K2Ni12As7 (P-6): theory against experiment

### Lattice constant c
| source | value | notes |
|---|---|---|
| GGA-PBE | 3.835 Å | calculated |
| measured | 3.743 Å | diffraction |

### Volume
| source | value | notes |
|---|---|---|
| GGA-PBEsol | 13.76 Å³/atom | calculated |
| r²SCAN | 14.05 Å³/atom | calculated |
| GGA-PBE | 14.37 Å³/atom | calculated |
| measured | 13.72 Å³/atom | diffraction |

### Lattice constant a
| source | value | notes |
|---|---|---|
| GGA-PBE | 9.533 Å | calculated |
| measured | 9.429 Å | diffraction |